First-principles data

Formula; Symmetry; System; Functional; Remark; Volume per atom [Å³ per atom]; expt.
L12 ScPt₃; -; -; PBE; -; 16.0; volume = 15.45 Å³/atom (diffraction)
ordered W₀.₅Mo₀.₅Al₅; P312; at 16 GPa; RPBE+SOC; -; 14.1; -
CoPd3GeSi3; Pm; at 8 GPa; optB86b-vdW; -; 13.7; -
K2PtCl6-type rubidium hafnium chloride; -; -; PET-OMat-S (machine-learned potential); -; 31.5; -
RuMoN2; R-3m; at 8 GPa; WC; -; 9.5; -
SnGe; I-4m2; at 6 GPa; r2SCAN; -; 21.4; -
Mg3CdZn4O8; Pm; +2.4% biaxial strain in the (001) plane; SevenNet-0 (machine-learned potential); -; 13.1; -
T′-lanthanum cuprate; I4/mmm; -; PBE+D3; -; 14.5; La2CuO4 (Cmce): volume = 13.63 Å³/atom (diffraction)
Nb3WSe8; Cmmm; at 6 GPa; PET-MAD-S 1.6 (machine-learned potential); -; 21.7; -
Ni₃PdSi₄; Pm; -; MACE-MPA-0 (machine-learned potential); -; 12.8; -
PdNi₃Sn₂Si₂; Pm; -; PET-OMat-S (machine-learned potential); -; 15.6; -
TaW₅Mo₂; Pm; +2% biaxial strain in the (010) plane; PBEsol; -; 16.2; -
GaNbC2; P63mc; -; PET-OMat-S+D3(BJ) (machine-learned potential); -; 13.5; -
PtNiAl3; P3m1; -1.5% biaxial strain in the (11-20) plane; PBEsol; -; 14.5; -
Mg₃Li₂Au; P3̄m1; +0.75% biaxial strain in the (10-10) plane; PET-OMat-S (machine-learned potential); -; 18.5; -
Ba2SrTi3O9; Pm; -; rigid-ion Morse (force field); doubtful; 12.6; -
B2 MgLa; Pm-3m; -; PBE; -; 31.1; volume = 31.17 Å³/atom (diffraction)
K2SrNiN6O12; Fm-3; at 3 GPa; r2SCAN; -; 12.1; K2SrNiN6O12 (Fm-3) at ambient pressure: volume = 13.18 Å³/atom (diffraction)
HfNbTa2Mo4; P4/mmm; -; SevenNet-0 (machine-learned potential); -; 17.3; -
AuCuO₄; Amm2; at 2 GPa; PBE+D3(BJ); -; 10.9; -
LaAu; Cmcm; at 1 GPa; PBEsol; -; 26.2; -
In3GaSe3S; P3m1; +1% biaxial strain in the (0001) plane; PBE+D3(BJ); -; 27.6; -
lithium metal (Li); Im3̄m; -; PBE; -; 20.3; volume = 21.61 Å³/atom (293 K, diffraction)
Ta₂WCN₂; Pm; +1.2% biaxial strain in the (010) plane; PET-MAD-S 1.6 (machine-learned potential); -; 11.6; -
HfPtS₄; P2/m; -1.5% biaxial strain in the (100) plane; PBE+D3(BJ); -; 19.4; -
B1 tantalum carbide; -; -; SCAN; -; 11.0; volume = 11.04 Å³/atom (diffraction)
WMoN₂I₂; P6̄m2; at 5 GPa; LDA; -; 14.9; -
ordered ZnS₀.₈Se₀.₂; R3m; -; PET-MAD-S 1.6 (machine-learned potential); -; 20.2; -
ZrSiC₂; R3m; -; SevenNet-l3i5 (machine-learned potential); -; 13.9; -
lanthanum yttrium oxide (LaYO₃); P3̄m1; -1.5% biaxial strain in the (0001) plane; PET-OMat-S (machine-learned potential); -; 15.0; -
SrLaCoO₄; Cmcm; -; PET-OMat-S (machine-learned potential); -; 13.0; -
PtPd₂Ni₃Si₃; Amm2; +1.6% biaxial strain in the (010) plane; PBE; -; 13.0; -